First-principles data

[DFT (PBEsol)] rhombohedral Zr5CN4 [R-3m]: ΔH_f = -1.75 eV atom⁻¹
[DFT (r2SCAN)] orthorhombic gadolinium ferrite: ΔH_f = -2.76 eV atom⁻¹ [experimental value: formation enthalpy -1360 kJ/mol (298.15 K, solid-state electrochemical cells and DSC)]
[DFT (r2SCAN)] tetragonal LaTaSi [P4/nmm]: ΔH_f = -0.57 eV atom⁻¹
[r2SCAN+rVV10] orthorhombic La4Au2O [Cmce]: ΔH_f = -1.36 eV atom⁻¹